Calculated properties

| crystal | space group | system | method | remark | result | lab value |
|---|---|---|---|---|---|---|
| monoclinic Mg2AgGaSeS3 | Cm, No. 8 | - | GGA-PBEsol | - | elastic-constant Debye temperature TD 266.2 K | - |
| tetragonal Cu2ZnGaTe4 | I-4, No. 82 | - | TM | - | electronic density of states near the Fermi level (within about 0.2 eV) 0.451 states/eV per atom | - |
| triclinic Mg2MnN3 | P-1, No. 2 | uniaxial strain ∥ [001]: -3%, transverse dimensions constant | PBEsol+DMFT | - | largest lasting magnetic moment of any d shell in the paramagnetic regime 0.769 μ_B; maximum short-time (τ = 0) d-shell moment 1.935 μ_B; mass enhancement m*/m 2.142 | - |
| MnRu2In3 | P4/mmm | on the lattice of MnCo2In3 | MS1 | - | magnetization M 0.53 μB per atom | - |
| monoclinic Mg3P2 | C2/m, No. 12 | -1.6% (001) biaxial strain | r²SCAN | - | average volume per atom 19.4 A^3/atom | unstrained Mg3P2 (Pn-3m): volume = 20.75 Å³/atom (diffraction) |
| rhombohedral CaGeTe2O8 | R-3m, No. 166 | - | r²SCAN | - | heat of formation -1.29 eV per atom | - |
| Sr2Ni3O5 | Immm | - | r²SCAN | doubtful: it includes the strain energy of another functional's geometry | heat of formation -1.84 eV per atom | - |
| rhombohedral EuPtAl2 | R-3m, No. 166 | - | GGA-PBEsol | - | average volume per atom 20.8 A^3/atom | - |
| tetragonal LiLa2AuO2Te2 | P-4m2, No. 115 | - | GGA-PBEsol | - | elastic constant C13 47.88 GPa; elastic constant C33 77.30 GPa; elastic constant C44 29.58 GPa; polycrystalline Poisson's ratio ν (Hill average) 0.294; polycrystalline longitudinal elastic wave velocity vl 3.806 km/s; shear sound speed (polycrystalline) 2.057 km/s | - |
| triclinic C4H10S | P1, No. 1 | - | r²SCAN+D3(BJ) | - | average volume per atom 8.8 A^3/atom | - |
| hexagonal Zn3S2Te | P6_3mc, No. 186 | - | AM05 | - | effective mass of electrons 0.14 m₀ | - |
| cubic PtRh3Al4 | Im-3m, No. 229 | - | MACE-MPA-0 (machine-learned potential) | without LO-TO splitting | highest optical phonon frequency at Γ 301 1/cm | - |
| hexagonal Rb2MnF6 | - | ferromagnetic order | HSE06 | - | calculated Eg 5.67 eV | - |
| monoclinic Cr7S8 | C2/m, No. 12 | - | r²SCAN | not the ground state | electronic density of states near the Fermi level (within about 0.4 eV) 0.448 states/eV per atom; near-EF spin polarization 11.73 %; largest atomic spin magnetic moment 3.011 μ_B | - |
| orthorhombic RePd5 | Cmmm, No. 65 | +1.2% (001) biaxial strain | optB88-vdW | - | electronic density of states near the Fermi level (within about 0.2 eV) 0.939 states/eV per atom | - |
| tetragonal K2Ca2SbBi | P4mm, No. 99 | - | r²SCAN | doubtful | hole conductivity effective mass (directional harmonic mean) 2.222 m₀ | - |
| orthorhombic Ta4IrAg3 | Pmmm, No. 47 | - | r²SCAN+rVV10 | - | electronic density of states near the Fermi level (within about 0.2 eV) 0.691 states/eV per atom | - |
| orthorhombic Nb3SeS | Cmcm, No. 63 | - | PET-OMAD-S (machine-learned potential) | doubtful: it includes the strain energy of another functional's geometry | heat of formation -0.77 eV per atom | - |
| TiPd | P4/nmm | - | RPA@r²SCAN | doubtful: it includes the strain energy of another functional's geometry | heat of formation -0.53 eV per atom | - |
| rhombohedral CaZnGe2O6 | R-3, No. 148 | - | GGA-PBEsol | - | bulk modulus K 117 GPa | - |
| orthorhombic ordered Mg0.5Cd0.5Se | Amm2, No. 38 | - | WC | - | effective mass of electrons 0.16 m₀ | - |
| hexagonal SrNiO3 | - | P = 6 GPa | GGA-PBEsol | - | lowest photon energy hν with α ≥ 10 μm⁻¹ 1.706 eV; reflectivity at 589 nm 40.93 %; 589 nm refractive index 3.882; extinction coefficient at 589 nm 1.565; 193 nm refractive index 1.472; extinction coefficient at 193 nm 1.219 | - |
| hexagonal LaFe2Ga | P6_3/mmc, No. 194 | ferromagnetic order | HSE06 | - | electronic density of states near the Fermi level (within about 0.4 eV) 0.488 states/eV per atom; near-EF spin polarization -5.55 %; largest atomic spin magnetic moment 2.693 μ_B | - |
| rhombohedral In7P2AsSb4 | R3m, No. 160 | - | PET-OMAD-S (machine-learned potential) | - | lowest q = 0 optical phonon frequency ν_opt (minus sign if imaginary) 20.44 1/cm | - |
| tetragonal ordered Sc2Te0.25Se0.75 | I4mm, No. 107 | in the unit cell of Sc8TeS3 | GGA-PBEsol | - | calculated Eg 0.00 eV | - |
| rhombohedral Li2HCl | R-3m, No. 166 | +3% (0001) biaxial strain | WC | - | hole conductivity effective mass (directional harmonic mean) 0.803 m₀; energy difference ΔE with respect to the unstrained lattice 5.756 meV/atom; mean in-plane stress (negative in compression) 2.238 GPa | - |
| orthorhombic V2CrRh5 | Amm2, No. 38 | Amm2-ordered, unlike-pair fraction 100% | r²SCAN | not the ground state | average volume per atom 13.4 A^3/atom | - |
| AuCu5Sn6 | C2/m | +2.25% shear strain between [001] and [010] | optB88-vdW | - | electronic density of states near the Fermi level (within about 0.4 eV) 0.355 states/eV per atom | - |
| monoclinic MgGa2HfN4 | P2/m, No. 10 | - | r²SCAN | doubtful | hole conductivity effective mass (directional harmonic mean) 0.690 m₀ | - |
| Cd2Hg2ZnSe3S2 | Cm | -1% biaxial strain in the (100) plane | GGA-PBEsol | - | average volume per atom 25.5 A^3/atom | - |
| hexagonal ScCo3B2 | P6/mmm, No. 191 | - | LDA | - | average volume per atom 9.7 A^3/atom | volume = 10.23 Å³/atom (diffraction) |
| monoclinic Ti5VC6 | C2/m, No. 12 | in the unit cell of Hf5VC6 | GGA-PBEsol | - | reflectivity at 589 nm 54.81 %; 589 nm refractive index 4.125; extinction coefficient at 589 nm 3.202; 193 nm refractive index 1.262; extinction coefficient at 193 nm 2.306 | - |